Simulation summary

Within r2SCAN, BaLi2GeO4 (space group I-42m, no. 121) (remark: without LO-TO splitting) is found to have an ω_max(Γ) of 719 1/cm.
Ta8SiGe3 (space group P422, no. 89) was studied in r2SCAN (remark: without LO-TO splitting), where its ω_max(Γ) equals 406 1/cm.
Nb2WS2Se4 (space group P3m1, no. 156) was studied in r²SCAN+rVV10 (remark: without LO-TO splitting), where its ω_max(Γ) equals 383 1/cm.
Within PET-OMAD-S+D3(BJ) (machine-learned potential), HfSn2S2Se4 (space group P3m1, no. 156) (remark: without LO-TO splitting) is found to have an ω_max(Γ) of 321 1/cm.
Within r²SCAN+D3(BJ), WHfMo2S8 (space group P-6m2) (remark: without LO-TO splitting) is found to have an ω_max(Γ) of 458 1/cm.
Within SevenNet-l3i5+D3(BJ) (machine-learned potential), rhombohedral bismuth telluride (space group R-3m, no. 166) (+1.5% uniaxial deformation along [11-20]) (remark: without LO-TO splitting) is found to have an ω_max(Γ) of 138 1/cm. In the lab, unstrained Bi2Te3 (R-3m) shows a highest zone-centre phonon of 134 cm⁻¹ (single crystal, 298 K, A1g Raman mode, bulk, Raman spectroscopy).
Within PET-OMAD-S (machine-learned potential), blue gold (In2Au) (+1.6% uniaxial deformation along [111]) (remark: without LO-TO splitting) is found to have an ω_max(Γ) of 118 1/cm.
Mn3Sr2As2O2 (space group I-4m2, no. 119) (lattice parameters set to Ba2Mn3As2O2 values) was studied in r2SCAN (remark: without LO-TO splitting), where its ω_max(Γ) equals 416 1/cm.
Tl4NaBr3I2 (space group C2/m, no. 12) was studied in r2SCAN (remark: without LO-TO splitting), where its ω_max(Γ) equals 174 1/cm.
Within PBEsol, Cd3PbTe4 (space group Cm, no. 8) (remark: without LO-TO splitting) is found to have an ω_max(Γ) of 157 1/cm.
Within r2SCAN, MnPtCu2 (space group I4/mmm) (+3% uniaxial strain along [110]) (remark: without LO-TO splitting) is found to have an ω_max(Γ) of 236 1/cm.
Within LDA, Ga2Mg6N (space group Fm-3m, no. 225) (remark: without LO-TO splitting) is found to have an ω_max(Γ) of 503 1/cm.
orthorhombic lanthanum tantalate (+1.5% equibiaxial strain in (100)) was studied in PET-MAD-S 1.6 (machine-learned potential) (remark: without LO-TO splitting), where its ω_max(Γ) equals 791 1/cm. Experiment gives unstrained LaTaO4 (P21/c) a highest zone-centre phonon of 832 cm⁻¹ (polycrystal, 97.5% dense, infrared reflectivity fit).
Ag5MgSr (space group I-4m2, no. 119) (under uniaxial strain of +1.5% in the [001] direction, other dimensions fixed) was studied in r2SCAN (remark: without LO-TO splitting), where its ω_max(Γ) equals 241 1/cm.
NiYSi (space group P6_3/mmc, no. 194) was studied in PET-OMat-S (machine-learned potential) (remark: without LO-TO splitting), where its ω_max(Γ) equals 356 1/cm.
AgAu3 (space group Pmm2, no. 25) (at a pressure of 1.5 GPa) was studied in HSE06 (remark: without LO-TO splitting), where its ω_max(Γ) equals 156 1/cm.